Na<sub>6</sub>CdGe<sub>2</sub> (C2/m), In<sub>Cd</sub> defect, 1 in 4; r²SCAN; unit-cell parameter a: 10.05 angstrom; unit-cell edge length b: 5.201 angstrom; unit-cell parameter c: 9.141 angstrom; average distance from the dopant site to its 2 nearest neighbors: 2.579 angstrom; atomic volume change ΔΩ/Ω<sub>0</sub>: 0.142 %
CoTeI (Pmmn); r²SCAN+rVV10; unit-cell parameter a: 3.772 angstrom; unit-cell edge length b: 5.052 angstrom; unit-cell parameter c: 8.275 angstrom; mass density: 6.602 g/cm3; average nearest-neighbor distance ⟨d<sub>NN</sub>⟩: 2.549 angstrom; average layer spacing d<sub>avg</sub>: 8.275 angstrom
Mo<sub>8</sub>Ru (I4/mmm); r²SCAN; unit-cell parameter a: 9.412 angstrom; unit-cell parameter c: 3.141 angstrom
Sr2Si (Pnma); GGA-PBEsol; unit-cell parameter a: 7.970 angstrom; unit-cell edge length b: 5.092 angstrom; unit-cell parameter c: 9.486 angstrom; mass density: 3.508 g/cm3; average nearest-neighbor distance ⟨d<sub>NN</sub>⟩: 3.167 angstrom; shortest interatomic distance: 3.135 angstrom [experimental value: a = 8.13, b = 5.16, c = 9.54 Å (diffraction, on the paper's own axes)]
TaWMoP<sub>3</sub> (P-6m2), Ag<sub>Mo</sub> defect, 1 in 6; r²SCAN; unit-cell parameter a: 3.273 angstrom; unit-cell parameter c: 19.48 angstrom; average distance from the dopant site to its 6 nearest neighbors: 2.557 angstrom; atomic volume change ΔΩ/Ω<sub>0</sub>: 1.354 %
GdTaO4 (P2/c), La substituting for Gd, 1 in 4; GGA-PBEsol; unit-cell parameter a: 5.183 angstrom; unit-cell edge length b: 5.526 angstrom; unit-cell parameter c: 5.365 angstrom; average distance from the dopant site to its 8 nearest neighbors: 2.457 angstrom; atomic volume change ΔΩ/Ω<sub>0</sub>: 2.279 %
Ba2PdCuAl6 (R-3m); r²SCAN; unit-cell parameter a: 6.627 angstrom; unit-cell parameter c: 17.96 angstrom
La3Ag2Al7 (R-3m); r²SCAN; unit-cell parameter a: 5.706 angstrom; unit-cell parameter c: 27.01 angstrom
SrPdCuAsSb (Cmme), P<sub>As</sub> defect, 1 in 6; GGA-PBEsol; unit-cell parameter a: 6.346 angstrom; unit-cell edge length b: 6.366 angstrom; unit-cell parameter c: 10.07 angstrom; average distance from the dopant site to its 4 nearest neighbors: 2.378 angstrom; atomic volume change ΔΩ/Ω<sub>0</sub>: -0.765 %
PbZnSe<sub>2</sub> (P6<sub>3</sub>mc); r²SCAN+rVV10; unit-cell parameter a: 4.040 angstrom; unit-cell parameter c: 15.26 angstrom
LaPd<sub>5</sub>P (P4/mmm), Se<sub>P</sub> defect, 1 in 4; r²SCAN; unit-cell parameter a: 4.123 angstrom; unit-cell parameter c: 7.180 angstrom; average distance from the dopant site to its 8 nearest neighbors: 2.584 angstrom; atomic volume change ΔΩ/Ω<sub>0</sub>: 1.725 %
CdZnGeO4 (Imma); r²SCAN; unit-cell parameter a: 5.959 angstrom; unit-cell edge length b: 6.086 angstrom; unit-cell parameter c: 8.912 angstrom
Mg2Rh5GaB2 (P4/mbm), Cd substituting for Ga, 1 in 4; r²SCAN; unit-cell parameter a: 9.387 angstrom; unit-cell parameter c: 2.922 angstrom; average distance from the dopant site to its 8 nearest neighbors: 2.656 angstrom; atomic volume change ΔΩ/Ω<sub>0</sub>: 1.544 %
Ga<sub>6</sub>Al<sub>15</sub>Si<sub>2</sub>P<sub>19</sub> (Cm), close pair; r²SCAN; unit-cell parameter a: 6.699 angstrom; unit-cell edge length b: 11.60 angstrom; unit-cell parameter c: 22.51 angstrom; shortest Si···Si pair distance d<sub>min</sub>: 3.867 angstrom
Fe<sub>4</sub>CoNi<sub>7</sub> (P-1); r²SCAN; unit-cell parameter a: 4.357 angstrom; unit-cell edge length b: 4.972 angstrom; unit-cell parameter c: 6.546 angstrom
BaSrPt (F-43m); r²SCAN; unit-cell parameter a: 7.547 angstrom; mass density: 6.489 g/cm3; average nearest-neighbor distance ⟨d<sub>NN</sub>⟩: 3.268 angstrom; shortest interatomic distance: 3.268 angstrom
BiNbO<sub>4</sub> (bismuth orthoniobate) (I4<sub>1</sub>/a); r²SCAN; unit-cell parameter a: 5.322 angstrom; unit-cell parameter c: 11.34 angstrom
Cd<sub>4</sub>Al<sub>6</sub>O<sub>12</sub>S (I-43m); r²SCAN; unit-cell parameter a: 8.843 angstrom [experimental value: a = 8.82 Å (powder)]
antifluorite Mg2Ge (Fm-3m), In substituting for Mg, 1 in 16; r²SCAN; unit-cell parameter a: 6.377 angstrom; average distance from the dopant site to its 4 nearest neighbors: 2.801 angstrom; atomic volume change ΔΩ/Ω<sub>0</sub>: 1.088 %
Hf<sub>5</sub>TiC<sub>6</sub> (P4/mmm), Y<sub>Hf</sub> defect (site 3 of 3), 1 in 20; r²SCAN; unit-cell parameter a: 3.266 angstrom; unit-cell parameter c: 13.81 angstrom; average distance from the dopant site to its 6 nearest neighbors: 2.371 angstrom; atomic volume change ΔΩ/Ω<sub>0</sub>: 1.048 %
Sr<sub>3</sub>BiS<sub>4</sub> (I4/mmm); r²SCAN; unit-cell parameter a: 6.066 angstrom; unit-cell parameter c: 11.87 angstrom
TaB<sub>2</sub> (tantalum diboride) (P-3m1); r²SCAN; unit-cell parameter a: 3.088 angstrom; unit-cell parameter c: 3.313 angstrom
Mg<sub>2</sub>HgZnTe<sub>4</sub> (Pm); r²SCAN; unit-cell parameter a: 7.834 angstrom; unit-cell edge length b: 4.525 angstrom; unit-cell parameter c: 7.855 angstrom
half-Heusler TiPtGe, Li<sub>Ti</sub> defect, 1 in 8; r²SCAN; unit-cell parameter a: 5.952 angstrom; average distance from the dopant site to its 4 nearest neighbors: 2.627 angstrom; atomic volume change ΔΩ/Ω<sub>0</sub>: 0.082 %
ullmannite-type IrSbSe (P213), Sn substituting for Sb, 1 in 8; r²SCAN; unit-cell parameter a: 6.232 angstrom; average distance from the dopant site to its 4 nearest neighbors: 2.647 angstrom; atomic volume change ΔΩ/Ω<sub>0</sub>: 0.100 %
Ti5Mo3N4 (Pmm2), Nb substituting for Mo (site 1 of 3), 1 in 6; r²SCAN; unit-cell parameter a: 4.138 angstrom; unit-cell edge length b: 4.268 angstrom; unit-cell parameter c: 8.449 angstrom; average distance from the dopant site to its 3 nearest neighbors: 2.126 angstrom; atomic volume change ΔΩ/Ω<sub>0</sub>: 1.475 %
HgZn<sub>5</sub>Te<sub>6</sub> (R3); r²SCAN; unit-cell parameter a: 7.558 angstrom; unit-cell parameter c: 21.56 angstrom
WCr<sub>2</sub> (P6<sub>3</sub>/mmc); r²SCAN; unit-cell parameter a: 4.784 angstrom; unit-cell parameter c: 7.822 angstrom; mass density: 12.33 g/cm3; average nearest-neighbor distance ⟨d<sub>NN</sub>⟩: 2.489 angstrom; shortest interatomic distance: 2.342 angstrom
Fe<sub>3</sub>Sn (P6<sub>3</sub>/mmc); GGA-PBEsol; unit-cell parameter a: 5.352 angstrom; unit-cell parameter c: 4.253 angstrom; mass density: 9.010 g/cm3; average nearest-neighbor distance ⟨d<sub>NN</sub>⟩: 2.499 angstrom; shortest interatomic distance: 2.439 angstrom [experimental value: a = 5.458, c = 4.361 Å (Ni3Sn type (D0_19), X-ray diffraction)]
Nb3Mo4 (R-3), W substituting for Nb, 1 in 12; r²SCAN; unit-cell parameter a: 11.99 angstrom; unit-cell parameter c: 5.551 angstrom; average distance from the dopant site to its 8 nearest neighbors: 2.758 angstrom; atomic volume change ΔΩ/Ω<sub>0</sub>: -0.442 %
GaS (Pnnm); r²SCAN; unit-cell parameter a: 5.472 angstrom; unit-cell edge length b: 9.138 angstrom; unit-cell parameter c: 3.652 angstrom
zinc-blende gallium monophosphide, Ca<sub>Ga</sub> defect, 1 in 16; r²SCAN; unit-cell parameter a: 5.507 angstrom; average distance from the dopant site to its 4 nearest neighbors: 2.686 angstrom; atomic volume change ΔΩ/Ω<sub>0</sub>: 3.119 %